Computed values

Crystal & Symmetry & Case & Theory & Remark & Result & lab value \\
\hline
rhombohedral lithium bismuth oxide LiBiO$_{3}$ & R-3 & - & LDA & - & ΔH$_{f}$ -1.5 eV atom⁻¹ & - \\
rhombohedral Mn$_{2}$NF & R-3m & - & PBE & not the ground state & cell length a 3.093 Å; c-axis lattice parameter 15.43 Å & - \\
Ga4Te3Se & - & sheet & PBEsol & - & calculated E$_{g}$ 1.3 eV & - \\
monoclinic tantalum tin selenide TaSnSe$_{4}$ & P2/m & - & optB88-vdW & - & mean atomic volume 26 Å3/atom & - \\
hexagonal Mg$_{2}$PCl(11-20) surface & P-6m2 & 9.0 Å film & PBEsol & - & average nearest-neighbor distance 2.569 Å; separation of the film's two opposite outermost atomic planes 7.489 Å; separation of the closest pair of atoms 2.532 Å & - \\
orthorhombic indium gallium aluminum phosphide In$_{5}$GaAl$_{2}$P$_{8}$ & Amm2 & - & PBE & - & mean atomic volume 24 Å3/atom & - \\
monoclinic Zr$_{2}$Se$_{3}$S & P2$_{1}$ & - & r2SCAN & - & CBM effective mass 0.59 m_0 & - \\
monoclinic TlBS$_{3}$ & P2$_{1}$/c & - & r2SCAN & - & cell length a 6.946 Å; cell length b 11.91 Å; c-axis lattice parameter 5.791 Å; angle between the a and c axes of the conventional cell 113.5 degrees & a = 6.874, b = 11.739, c = 5.775 Å (X-ray diffraction, on the paper's own axes) \\
KWN2F & Pmmm & - & LDA & - & cell length a 3.917 Å; cell length b 3.919 Å; c-axis lattice parameter 4.142 Å & - \\
tetragonal barium strontium bismuth chloride BaSrBiCl(110) surface & P4/mmm & 13.2 Å film & PBE+D3(BJ) & - & ionization energy 3.3 eV & - \\
orthorhombic Ta$_{2}$V$_{2}$CN$_{3}$ & Fmm2 & - & PBEsol & - & TaVN$_{2}$–TaVC$_{2}$ mixing energy (Pmm2 endmembers as reference) -13.93 meV atom⁻¹ & - \\
rhombohedral In$_{2}$TeSe & R3m & free-standing 2D crystal, 2 layers & PBE+D4 & - & calculated E$_{g}$ 0.8 eV & - \\
tetragonal ZrGeO$_{4}$(001) surface & I4$_{1}$/a & 10.7 Å film & PBE0@PBE & - & ionization energy 9.2 eV & - \\
rock salt CaSe(110) surface & - & 12.5 Å film & rVV10 & - & ionization energy 4.6 eV & - \\
TiAl2 & Cmmm & (010) surface, 18.2 Å film & PET-OMAD-S (machine-learned potential) & - & surface energy σ 1.7 J/m² & - \\
η-Hf$_{3}$N$_{2}$ & - & neutral point defect N$_{i}$, 35-atom cell & r2SCAN & - & mean density of states in a window of roughly ±0.4 eV centred on E$_{F}$ 0.263 states/eV per atom & - \\
fcc Au(111) surface & - & 16.5 Å film & PBEsol+D3 & doubtful: it includes the strain energy of another functional's geometry & surface energy σ 2.0 J/m² & Au (fcc, Fm-3m): mean surface energy = 1.4 J/m² (solid surface tension) \\
trigonal TiSi$_{5}$C$_{6}$ & P3m1 & - & PBEsol & - & cell length a 3.112 Å; c-axis lattice parameter 15.37 Å & - \\
B1 TlCl & - & neutral point defect V$_{Tl}$, 32-atom cell, Tl-rich & PET-OMat-S (machine-learned potential) & - & formation energy 1.7 eV & - \\
TlYS2 & R-3m & (11-20) surface, 4.0 Å film & r2SCAN & - & ionization energy 5.7 eV & - \\
hexagonal niobium carbide NbC & P6$_{3}$/mmc & neutral point defect V$_{Nb}$, 36-atom cell, Nb-rich & PBE & - & formation energy 4.9 eV & - \\
tetragonal iron selenide FeSe & P4/nmm & free-standing 2D crystal, 3 layers & rev-vdW-DF2 & doubtful & cleaving energy 0.4 J/m² & - \\
hexagonal Y$_{4}$P$_{2}$Se$_{3}$ & P-6m2 & - & PET-MAD-S 1.6 (machine-learned potential) & - & ΔH$_{f}$ -1.6 eV atom⁻¹ & - \\
orthorhombic PdSi(100) surface & - & 5.5 Å film & PBEsol & - & surface energy σ 1.8 J/m² & - \\